According to HSE06+D3(BJ), AgAuO₂ (space group P2₁/m, monoclinic) (2:2 superlattice) has a lowest photon energy hν with α ≥ 10 μm⁻¹ of 0.916 eV, a 589 nm reflectivity of 34.80 %, a refractive index at 589 nm of 3.135, an extinction coefficient at 589 nm of 1.461, a refractive index at 193 nm of 1.956 and an extinction coefficient at 193 nm of 1.390. According to PBEsol, L12-ordered CoPt₃ has a DOS within ~0.4 eV of EF of 1.338 states/eV per atom, a spin polarization near the Fermi level of -42.56 %, a largest local magnetic moment (spin contribution) of 1.903 μB, a magnetocrystalline anisotropy energy (positive for an easy axis) of 0.000 meV per atom, a MCA energy density (+ easy axis, − easy plane) of 0.000 MJ/m³ and a mL (most magnetic element) of 0.055 μB. When it is measured, the ordered moment is 1.64 μB (Cu3Au type, for Co, atomically ordered). When Co0.25Pt0.75 (alloy, disordered fcc, Fm-3m) is measured, the magnetic anisotropy constant is 0.25 MJ/m³ (perpendicular anisotropy energy, (111)-textured 200 Å-class film grown at 200 °C on Pt underlayer). At the PET-OMAD-S (machine-learned potential) level, SrPt₃C (space group P4mm, tetragonal) shows a formation enthalpy of -0.2 eV/atom. According to r²SCAN, CaMnO2 (space group Pmmn) (4 + 4 superlattice) (remark: not the ground state) has a theoretical density of 4.258 g/cm³, an average nearest-neighbor distance of 2.263 Å, a lattice parameter along the a axis of 3.254 Å, a b lattice parameter of 4.691 Å, a c-axis length of 12.98 Å and an average distance d_avg from Ca to the 6 nearest atoms of 2.361 Å. At the MACE-MPA-0 (machine-learned potential) level, InCu5 (space group P-3m1) shows a volume of 14 Å³ per atom. According to r²SCAN, NaLiTi₂S₄ (space group P2₁/m, monoclinic) (2:2 superlattice) has an average distance d_avg from Na to the 6 nearest atoms of 2.756 Å and an average distance d_avg from Li to the 6 nearest atoms of 2.653 Å. According to MACE-MPA-0 (machine-learned potential), ZrPt (space group Cmcm) has a volume of 19 Å³ per atom. Experimentally, ZrPt (Pm-3m) has a volume of 18.13 Å³/atom (diffraction). According to HSE06, BaSr₃In₄As₄ (space group I4mm, tetragonal) has a DOS within ~0.4 eV of EF of 0.215 states/eV per atom. According to MACE-MPA-0 (machine-learned potential), LaV₂Si₂C (space group P4/mmm, tetragonal) has a formation enthalpy of -0.7 eV/atom. According to r2SCAN+rVV10, Ca₂ZrPbO₆ (space group C2/m, monoclinic) (remark: doubtful: it includes the strain energy of another functional's geometry) has a formation enthalpy of -2.8 eV/atom. At the PBEsol level, ordered Cr₃Sn₀.₅Ge₀.₅ (space group P6̄m2, hexagonal) (1:1 superlattice) shows a volume of 13 Å³ per atom. At the r²SCAN level, YScC₃N₆ (space group P2₁/m, monoclinic) (2:2 superlattice) shows an average distance d_avg from Y to the 7 nearest atoms of 2.406 Å and an average distance d_avg from Sc to the 7 nearest atoms of 2.321 Å. At the r²SCAN level, VCrN (space group P31m, trigonal) (1:1 superlattice) shows a volume of 10 Å³ per atom. According to PET-MAD-S 1.6 (machine-learned potential), C15 TaV2 (space group Fd-3m) has a speed of sound (longitudinal, polycrystalline) of 5.127 km s⁻¹, a transverse acoustic velocity vT in polycrystalline form of 2.736 km s⁻¹ and a Debye temperature ΘD from the average sound velocity of 369.7 K. Measurements on TaV2 (Fd-3m) find a Debye temperature of 295 K (polycrystal, from elastic constants, resonant ultrasound spectroscopy). According to PBEsol, CdHgSeS (space group R3̄m, rhombohedral) (2:2 superlattice) has a volume of 21 Å³ per atom. At the mBEEF level, a two-dimensional (2D) nanosheet of PbZnSe₂ (remark: doubtful) shows an ionization energy of 3.3 eV.